{"formula": "Ca2MgSiF2", "sg": "P63/mmc", "xc": "r²SCAN", "static relative permittivity": 27}
{"formula": "vysotskite (palladium monosulfide)", "xc": "r²SCAN", "average volume per atom [Å³ per atom]": 17, "experimental value": "volume 17.07 Å³/atom (diffraction)"}
{"formula": "Mg(OH)Br", "sg": "P63mc", "xc": "HSE", "computed band gap [eV]": 4.1}
{"formula": "CsBa₂I₅", "sg": "P2₁/c", "xc": "r2SCAN+rVV10", "average volume per atom [Å³ per atom]": 45}
{"formula": "TaW₂Re", "sg": "Fm3̄m", "xc": "HSE", "heat of formation [eV atom⁻¹]": -0.1}
{"formula": "LiHf₃N₄", "sg": "Pm3̄m", "xc": "r²SCAN", "bulk modulus [GPa]": 256}
{"formula": "MgSb₄O₁₁", "sg": "C2", "xc": "r²SCAN", "D_calc [g/cc]": 6.24, "energy above the lowest-energy combination of other phases [meV atom⁻¹]": 26, "cohesive energy [eV atom⁻¹]": 4.39}
{"formula": "Ru₂Si", "sg": "Pnma", "xc": "r²SCAN", "elastic shear modulus [GPa]": 111, "elastic modulus [GPa]": 294}
{"formula": "Ba₁₂CoHf₁₀NbO₃₆", "sg": "R3m", "case": "nonmagnetic calculation", "xc": "r2SCAN+rVV10", "D_calc [g/cc]": 7.99, "cohesive energy [eV atom⁻¹]": 7.02}
{"formula": "RbTlCu₂O₂", "sg": "P4̄m2", "xc": "r2SCAN+U", "heat of formation [eV atom⁻¹]": -0.9}
{"formula": "CdBe5Se6", "sg": "P31m", "xc": "HSE", "heat of formation [eV atom⁻¹]": -0.9}
{"formula": "KNaMg2H2F4", "sg": "Cmmm", "case": "(010) surface", "xc": "r2SCAN+rVV10", "surface formation energy [J/m2]": 0.6}
{"formula": "Cu3P", "sg": "P63cm", "xc": "r2SCAN+rVV10", "heat of formation [eV atom⁻¹]": 0.0, "experimental value": "formation enthalpy -151.5 kJ/mol (298 K)"}
{"formula": "TaSbO5", "sg": "P-1", "case": "temperature: 300", "xc": "Boltzmann equation in PET-MAD, on a structure that the potential relaxed and DFT didn't", "average lattice thermal conductivity at 300 K from the Boltzmann transport equation with a machine-learned potential [W/mK]": 17.18, "phonon thermal conductivity in the direction of highest conductivity at 300 K from Boltzmann transport calculations with an ML potential [W/mK]": 22.94, "lowest directional lattice thermal conductivity at 300 K from the Boltzmann transport equation with a machine-learning interatomic potential [W/mK]": 13.14, "ratio of maximum to minimum directional lattice thermal conductivity at 300 K from the Boltzmann transport equation with a machine learning interatomic potential": 1.75, "orientation-averaged phonon thermal conductivity at 300 K excluding phonon-isotope scattering (BTE with MLIP force constants) [W/mK]": 17.21, "mode-averaged relative phonon linewidth ⟨Γ/ω⟩ (MLFF + BTE, 300 K) [%]": 0.90}
{"formula": "W₃BS₈", "sg": "Pmc2₁", "xc": "HSE", "computed band gap [eV]": 2.3}
{"formula": "Tl₂AgAuGe₂Te₆", "sg": "C2/c", "xc": "r²SCAN", "heat of formation [eV atom⁻¹]": -0.2}
{"formula": "MgScS₂", "sg": "Fd3̄m", "xc": "r²SCAN", "spectral width of the transparent region above the lowest plasmon frequency [eV]": 0.00, "width of the photon-energy range with indefinite permittivity [eV]": 0.00, "C*": 14, "CIE L*": 34, "a* value": 4, "CIELAB yellow-blue coordinate b*": -14}
{"formula": "Zn₃V₂O₈ (trizinc divanadate)", "sg": "R3̄m", "case": "(112̄0) surface plane", "xc": "r²SCAN", "surface formation energy [J/m2]": 0.9}
{"formula": "Ga11Ti2V11O48", "sg": "P1", "xc": "r²SCAN", "elastic shear modulus [GPa]": 77, "elastic modulus [GPa]": 202}
{"formula": "Rb₂MgH₄", "sg": "I4/mmm", "xc": "HSE", "net magnetization [Bohr magnetons per atom]": 0.0}
{"formula": "Sc₃ON", "sg": "Fddd", "xc": "r²SCAN", "elastic shear modulus [GPa]": 86, "elastic modulus [GPa]": 213}
{"formula": "La₃SiO", "sg": "Pnma", "xc": "r²SCAN", "average volume per atom [Å³ per atom]": 25}
{"formula": "As₂TeO₈", "sg": "C2/m", "xc": "vdW-DF3-opt2", "D_calc [g/cc]": 5.08, "energy above the lowest-energy combination of other phases [meV atom⁻¹]": 188}
{"formula": "Ag2Te17", "sg": "C2", "case": "temperature: 300", "xc": "r2SCAN+rVV10", "lattice thermal conductivity along the c axis at 300 K (BTE, r2SCAN) [W/mK]": 0.69}
{"formula": "SmNi₂B₂C", "sg": "I4/mmm", "xc": "r²SCAN", "D_calc [g/cc]": 7.55, "energy above the lowest-energy combination of other phases [meV atom⁻¹]": -37, "electronic density of states at the Fermi level N(E_F) [per eV per atom]": 0.42}
{"formula": "W₃MoB₄Se₁₁S", "sg": "P3̄m1", "xc": "r2SCAN+rVV10", "heat of formation [eV atom⁻¹]": -0.5}
{"formula": "W3MoTe2Se6", "sg": "R3m", "case": "temperature: 600, bands: hse06, carriers: electrons, doping: 19", "xc": "perturbation theory (r2SCAN)", "ε_∞ (AMSET input)": 12.7}
{"formula": "Cu₄AlS₅", "sg": "I4̄", "xc": "r²SCAN", "smallest principal value of ħω_p [eV]": 2.87, "ω_p,mid/ω_p,max (principal values)": 1, "fraction of incident solar radiation absorbed by a flat surface [%]": 47, "visible light transmission (VLT) at 10 nm film thickness [%]": 90, "plasmonic quality factor −ε_1/ε_2 at 633 nm": 1.19, "reflectance R at λ = 633 nm [%]": 50}
{"formula": "AsTe2", "sg": "P21/c", "xc": "r2SCAN+rVV10", "bulk modulus [GPa]": 20}
{"formula": "BaS₈", "sg": "C2", "xc": "r²SCAN", "average volume per atom [Å³ per atom]": 28}
{"formula": "Cs₂Ag₂Cu₂TaVTe₈", "sg": "P1", "xc": "DD-r2SCANH with spin-orbit coupling", "computed band gap [eV]": 1.6}
{"formula": "Rb₂NaCaBiSe", "sg": "P4/nmm", "case": "donors: 10, acceptors: 10, bias: 0.3", "xc": "Kwant, on bands from HSE06 with spin-orbit coupling", "tunneling current density at 0.3 V reverse bias [log₁₀ of A/cm²]": 4.8, "zero-bias specific tunnel resistance [log₁₀ of Ω cm²]": -4.2, "J_peak (forward tunnelling) [log₁₀ of A/cm²]": 2.4}